Simulation summary

With PET-OMAD-S (machine-learned potential), we obtain for Pd4ZrSi (P-6) a second-order elastic constant C44 of 47.26 GPa, an ω_max(Γ) of the simulation cell of 353.4 1/cm, a polycrystalline Poisson's ratio ν (Hill average) of 0.398, a longitudinal acoustic velocity (polycrystalline average) of 4.755 km s⁻¹, a transverse sound velocity vt of the polycrystalline aggregate of 1.955 km s⁻¹ and a Debye temperature ΘD from the average sound velocity of 266.0 K. With PET-MAD-S 1.6 (machine-learned potential), we obtain for ScTaC2 (#166) a second-order elastic constant C44 of 176.0 GPa. With PET-OMat-S (machine-learned potential), we obtain for MnNiZn2 (#123) a second-order elastic constant C44 of 100.9 GPa. With MACE-MPA-0 (machine-learned potential), we obtain for TiTaCo8Cu2 (R3m) a second-order elastic constant C44 of 73.35 GPa and a polycrystalline Poisson's ratio ν (Hill average) of 0.330. With EAM (force field), we obtain for CoNi2Cu2 (I4/mmm) a second-order elastic constant C44 of 99.15 GPa, a polycrystalline Poisson's ratio ν (Hill average) of 0.293, a longitudinal acoustic velocity (polycrystalline average) of 5.123 km s⁻¹, a transverse sound velocity vt of the polycrystalline aggregate of 2.770 km s⁻¹ and a Debye temperature ΘD from the average sound velocity of 409.8 K. Calculations on HgZnSeTe (#156) with PET-OMAD-S (machine-learned potential) yield a second-order elastic constant C44 of 14.61 GPa, a polycrystalline Poisson's ratio ν (Hill average) of 0.350, a longitudinal acoustic velocity (polycrystalline average) of 3.141 km s⁻¹, a transverse sound velocity vt of the polycrystalline aggregate of 1.507 km s⁻¹ and a Debye temperature ΘD from the average sound velocity of 165.5 K. With PET-MAD-S 1.6 (machine-learned potential), we obtain for Ga4Al4Sb7As (#160) a second-order elastic constant C44 of 25.32 GPa, an ω_max(Γ) of the simulation cell of 330.4 1/cm, a mixing energy relative to GaAlSb2 and GaAlAs2 in the R3m structure of 7.854 meV atom⁻¹, a polycrystalline Poisson's ratio ν (Hill average) of 0.268, a Vickers hardness (empirical model) of 4.331 GPa and a longitudinal acoustic velocity (polycrystalline average) of 4.336 km s⁻¹. In the lab, LiNbO3 (R3c) shows a C44 of 60.1 GPa (trigonal, single crystal, 293 K, ultrasonic), a Poisson's ratio of 0.25, a longitudinal speed of sound of 6.57 km/s (acoustic velocity for backward Brillouin scattering), a transverse speed of sound of 3.777 km/s (trigonal, single crystal, 293 K, Hill average of single-crystal constants, adiabatic, resonance) and a Debye temperature of 503 K (diffraction, niobium-rich crystal, X-ray Debye-Waller factor). With MACE-MPA-0 (machine-learned potential), we obtain for ferroelectric LiNbO3 a second-order elastic constant C44 of 32.89 GPa, a polycrystalline Poisson's ratio ν (Hill average) of 0.302, a longitudinal acoustic velocity (polycrystalline average) of 5.877 km s⁻¹, a transverse sound velocity vt of the polycrystalline aggregate of 3.131 km s⁻¹ and a Debye temperature ΘD from the average sound velocity of 465.7 K. Calculations on HfZr2N3 (#139) with PET-OMat-S (machine-learned potential) yield a second-order elastic constant C44 of 100.7 GPa. With MACE-MPA-0 (machine-learned potential), we obtain for Cs2BrI (#123) a second-order elastic constant C44 of 3.48 GPa, a polycrystalline Poisson's ratio ν (Hill average) of 0.290, a longitudinal acoustic velocity (polycrystalline average) of 2.074 km s⁻¹, a transverse sound velocity vt of the polycrystalline aggregate of 1.129 km s⁻¹ and a Debye temperature ΘD from the average sound velocity of 104.3 K. Calculations on MnCoPt3Ni3 (#99) with MACE-MPA-0 (machine-learned potential) yield a second-order elastic constant C44 of 113.6 GPa and a polycrystalline Poisson's ratio ν (Hill average) of 0.310. Calculations on SnSi2Ge3 (P3m1) with PBE yield a second-order elastic constant C44 of 38.73 GPa, a polycrystalline Poisson's ratio ν (Hill average) of 0.223, a Vickers hardness (empirical model) of 6.328 GPa, a longitudinal acoustic velocity (polycrystalline average) of 5.150 km s⁻¹, a transverse sound velocity vt of the polycrystalline aggregate of 3.076 km s⁻¹ and a Debye temperature ΘD from the average sound velocity of 348.8 K. Calculations on Sn4S5Se3 (#160) with MACE-MPA-0 (machine-learned potential) yield a second-order elastic constant C44 of 20.12 GPa, a polycrystalline Poisson's ratio ν (Hill average) of 0.233, a longitudinal acoustic velocity (polycrystalline average) of 3.686 km s⁻¹, a transverse sound velocity vt of the polycrystalline aggregate of 2.176 km s⁻¹ and a Debye temperature ΘD from the average sound velocity of 244.1 K. With PET-MAD-S 1.6 (machine-learned potential), we obtain for Mo3CP2 (R32) a second-order elastic constant C44 of 185.2 GPa. Calculations on WC-type NbN (P-6m2) with MACE-MPA-0 (machine-learned potential) yield a second-order elastic constant C44 of 138.1 GPa. With PET-OMAD-S (machine-learned potential), we obtain for InAlAsBi (#160) a second-order elastic constant C44 of 18.28 GPa, a polycrystalline Poisson's ratio ν (Hill average) of 0.305, a longitudinal acoustic velocity (polycrystalline average) of 3.554 km s⁻¹, a transverse sound velocity vt of the polycrystalline aggregate of 1.880 km s⁻¹ and a Debye temperature ΘD from the average sound velocity of 201.5 K. With PBE+D3(BJ), we obtain for Cd2AsBr (#160) (remark: doubtful) a second-order elastic constant C44 of 4.03 GPa and a polycrystalline Poisson's ratio ν (Hill average) of 0.431. With GFN1-xTB (tight binding), we obtain for Sn5SiGe6 (#156) a second-order elastic constant C44 of 16.62 GPa, a polycrystalline Poisson's ratio ν (Hill average) of 0.399 and a Vickers hardness (empirical model) of 2.061 GPa. With PBE, we obtain for La3ScGe3 (#187) a second-order elastic constant C44 of 38.67 GPa, a polycrystalline Poisson's ratio ν (Hill average) of 0.294, a longitudinal acoustic velocity (polycrystalline average) of 4.039 km s⁻¹, a transverse sound velocity vt of the polycrystalline aggregate of 2.183 km s⁻¹ and a Debye temperature ΘD from the average sound velocity of 236.4 K. With RPBE, we obtain for MgSnAs2 (#160) a second-order elastic constant C44 of 14.68 GPa. Calculations on FeCo2Ni (#123) with EAM (force field) yield a second-order elastic constant C44 of 104.9 GPa. With MACE-MPA-0+D3(BJ) (machine-learned potential), we obtain for InGaAlAs3 (#156) a second-order elastic constant C44 of 23.09 GPa. In the lab, SnO2 (P42/mnm) shows a Poisson's ratio of 0.29 (single crystal, Voigt-Reuss-Hill average of ultrasonic elastic constants) and a longitudinal speed of sound of 7.046 km/s (single crystal, Voigt-Reuss-Hill average of ultrasonic elastic constants). In the lab, SnO2 (rutile, P42/mnm) shows a transverse speed of sound of 3.84 km/s and a Debye temperature of 563 K. Calculations on SnO2 (P3121) with PBE yield a second-order elastic constant C44 of 7.86 GPa, a polycrystalline Poisson's ratio ν (Hill average) of 0.311, a longitudinal acoustic velocity (polycrystalline average) of 2.334 km s⁻¹, a transverse sound velocity vt of the polycrystalline aggregate of 1.221 km s⁻¹ and a Debye temperature ΘD from the average sound velocity of 153.9 K. Calculations on In5P2As3 (R3m) with PET-MAD-S 1.6 (machine-learned potential) yield a second-order elastic constant C44 of 22.70 GPa. Calculations on Fe2CoNi (#119) with MEAM (force field) yield a second-order elastic constant C44 of 100.4 GPa and a polycrystalline Poisson's ratio ν (Hill average) of 0.347. With PET-OMat-S (machine-learned potential), we obtain for TaNbCN (P3m1) a second-order elastic constant C44 of 152.7 GPa. With PET-MAD-S 1.6 (machine-learned potential), we obtain for PdAu2Cu3Sn6 (R3) a second-order elastic constant C44 of 34.01 GPa, an ω_max(Γ) of the simulation cell of 215.2 1/cm, a mixing energy relative to AuCuSn2 and PdCuSn2 in the R3 structure of -5.838 meV atom⁻¹, a polycrystalline Poisson's ratio ν (Hill average) of 0.365, a longitudinal acoustic velocity (polycrystalline average) of 3.527 km s⁻¹ and a transverse sound velocity vt of the polycrystalline aggregate of 1.628 km s⁻¹. Calculations on TlGaSSe (#156) with SevenNet-0+D3(BJ) (machine-learned potential) yield a second-order elastic constant C44 of 7.18 GPa and a polycrystalline Poisson's ratio ν (Hill average) of 0.355. With PET-OMat-S (machine-learned potential), we obtain for BaZrPI (#160) a second-order elastic constant C44 of 19.34 GPa, a polycrystalline Poisson's ratio ν (Hill average) of 0.284, a longitudinal acoustic velocity (polycrystalline average) of 3.563 km s⁻¹, a transverse sound velocity vt of the polycrystalline aggregate of 1.956 km s⁻¹ and a Debye temperature ΘD from the average sound velocity of 209.8 K. Calculations on Na2TaNbO6 (R3) with MACE-MPA-0 (machine-learned potential) yield a second-order elastic constant C44 of 47.30 GPa, an ω_max(Γ) of the simulation cell of 905.9 1/cm, a polycrystalline Poisson's ratio ν (Hill average) of 0.278, a longitudinal acoustic velocity (polycrystalline average) of 5.802 km s⁻¹, a transverse sound velocity vt of the polycrystalline aggregate of 3.216 km s⁻¹ and a Debye temperature ΘD from the average sound velocity of 460.8 K. Calculations on Mg2Cd2HgTe5 (R3m) with MACE-MPA-0 (machine-learned potential) yield a second-order elastic constant C44 of 10.30 GPa and a polycrystalline Poisson's ratio ν (Hill average) of 0.334. Calculations on PbSiS3 (R3c) with PBEsol yield a second-order elastic constant C44 of 2.83 GPa.